Simulation summary

| Compound | Symmetry | System | Theory | Remark | Result | experimental value |
|---|---|---|---|---|---|---|
| SrLaCuO4(100) surface | No. 107 | 3.8 Å thick | DFT-LDA | - | avg. NN distance r_NN 2.066 Å; vertical distance between the film's topmost and bottommost nuclei 3.019 Å; minimum nearest-neighbour distance 1.893 Å | - |
| W2MoSi6 | No. 21 | vanadium on the Mo site, substitution level 1/4 | revTPSS | doubtful: it includes the strain energy of another functional's geometry | substitution energy E_sub -0.28 eV | - |
| WMoN2(11-20) surface | No. 194 | 5.6 Å thick | DFT (PBE) | - | electronic DOS in a window of about ±0.2 eV centered on the Fermi energy 0.524 states/eV per atom | - |
| 4H-SiC | P63mc | (10-10) surface, 10.7 Å film, hydrogen-capped | r2SCAN meta-GGA | - | nucleus-to-nucleus film thickness excluding hydrogen atoms 9.740 Å; smallest separation between two non-hydrogen atoms 1.872 Å | - |
| Pt4S3Se5 | P3m1 | Nb substituting for Pt (site 4 of 4), 1 in 12 | PET-OMat-S (machine-learned potential) | doubtful: it includes the strain energy of another functional's geometry | substitution energy E_sub -0.52 eV | - |
| Cu2HfP2 | No. 164 | neutral Hf monovacancy (VHf), simulation box of 30 atoms | DFT (PBEsol) | - | electronic DOS in a window of about ±0.4 eV centered on the Fermi energy 0.316 states/eV per atom | - |
| AgAl(11-20) surface | No. 187 | 5.8 Å thick | DFT (PBE) | - | computed bandgap energy 0.00 eV | - |
| Hf6C5 | No. 12 | Cl on the C site (ClC) (site 1 of 3), dopant: Cl, 20% | DFT (PBEsol) | - | electronic DOS in a window of about ±0.4 eV centered on the Fermi energy 0.334 states/eV per atom | - |
| Cd2HgZnSe4 | P1 | - | DFT-LDA | - | computed occupied-unoccupied gap 0.037 eV | - |
| Sc5AlN6 | No. 10 | - | DFT (PBE) | doubtful: it includes the strain energy of another functional's geometry | enthalpy of formation -1.73 eV per atom | - |
| WMoSi4 | C2/m | (100) surface, 11.7 Å film | DFT (PBE) | - | E_vac − E_F 4.40 eV | - |
| Nb(311) surface | - | 5.0 Å thick | DFT (PBEsol) | - | avg. NN distance r_NN 2.553 Å; vertical distance between the film's topmost and bottommost nuclei 3.797 Å; minimum nearest-neighbour distance 2.446 Å | - |
| InAlN2 | R3m | (11-20) surface, 10.0 Å film | DFT (PBE) | - | CBM depth below vacuum 4.33 eV | - |
| BaSrRuO4 | No. 107 | - | DFT (PBEsol) | - | atomic volume 14.1 Å^3/atom | - |
| Ti4Al2CN(10-10) surface | No. 164 | 13.1 Å thick | DFT (PBEsol) | - | electronic DOS in a window of about ±0.2 eV centered on the Fermi energy 0.651 states/eV per atom | - |
| MgZnSe2(10-10) surface | No. 166 | 6.6 Å thick | MACE-MPA-0 (machine-learned potential) | - | specific surface energy 0.31 J/m2 | - |
| SrInCdSb2 | No. 156 | - | DFT (PBEsol) | - | enthalpy of formation -0.42 eV per atom | - |
| rock-salt RbH | - | - | WC | - | atomic volume 26.1 Å^3/atom | volume = 27.50 Å³/atom (diffraction) |
| IrBi2(010) surface | No. 14 | 6.8 Å thick | DFT (PBEsol) | - | specific surface energy 0.89 J/m2 | - |
| tetragonal ZrO2(100) surface | - | 3.6 Å thick | r2SCAN meta-GGA | - | ionization energy 6.43 eV | - |
| HfZrN2 | No. 187 | - | MACE-MPA-0 (machine-learned potential) | - | Voigt–Reuss–Hill shear modulus 150.2 GPa; E_Hill 375.1 GPa; C11 462.8 GPa; C12 139.0 GPa; C13 131.9 GPa; C33 507.4 GPa | - |
| Li2ClF(110) surface | No. 123 | 21.2 Å thick | AM05 | doubtful: the cells may differ in a second way, such as a distortion that only some of them made, so their differences needn't come from the stated change | computed bandgap energy 6.49 eV | - |
| H4MgCdO4 | No. 12 | - | r2SCAN+D3(BJ) | - | atomic volume 8.7 Å^3/atom | - |
| corundum-type In2O3 | R-3c | (0001) surface, 9.8 Å film | PBEsol+D3(BJ) | doubtful: it includes the strain energy of another functional's geometry | specific surface energy 1.59 J/m2 | - |
| MgCd3HgTe5 | No. 44 | - | DFT-LDA | doubtful: it includes the strain energy of another functional's geometry | enthalpy of formation -0.33 eV per atom | - |
| NiCu | No. 129 | neutral Cu-on-Ni antisite (CuNi), simulation box of 32 atoms | DFT (PBEsol) | - | average outward breathing displacement of the defect's nearest neighbours 0.012 Å; maximum displacement of a host atom from its unrelaxed position 0.017 Å | - |
| GaAl6SiAs8 | No. 1 | closely spaced impurity pair | r2SCAN+rVV10 | doubtful: it includes the strain energy of another functional's geometry | pair interaction energy E_int (negative values indicate attraction) -0.062 eV | - |
| MgHgSe2 | No. 160 | Br on the Se site (BrSe) (next to 1 Hg and 3 Mg), substitution level 1/14 | PET-OMat-S (machine-learned potential) | - | substitution energy E_sub -0.20 eV | - |
| FeCoB2 | No. 11 | - | r2SCAN meta-GGA | doubtful: it includes the strain energy of another functional's geometry | enthalpy of formation -0.23 eV per atom | - |
| rock-salt SnSe(001) surface | - | 12.0 Å thick | r2SCAN meta-GGA | - | ionization energy 4.28 eV | SnSe (orthorhombic (GeS-type, Pnma)): ionisation energy = 4.92 eV ((100) face, XPS secondary cut-off) |
| WCoSi | Pnma | - | DFT (PBEsol) | - | atomic volume 12.3 Å^3/atom | - |
| MoWSe4 | No. 164 | neutral Se-on-W antisite (SeW), 36-atom cell, μ_i = μ_i(pure element) | vdW-DF | doubtful: it includes the strain energy of another functional's geometry | E_form 5.52 eV | - |